First-principles data

TiP-type zirconium monoarsenide (P6₃/mmc), -1% biaxial strain in the (0001) plane by DFT-PBEsol → lattice constant a 3.743 Å, lattice parameter c 12.95 Å, density ρ 7.021 g/cm^3, average nearest-neighbor distance ⟨d_NN⟩ 2.669 Å, shortest bond length from Zr to its first coordination sphere 2.637 Å, distance from Zr to its farthest first-shell neighbor 2.766 Å; vs observed: unstrained ZrAs (P63/mmc): a = 3.804, c = 12.867 Å (diffraction)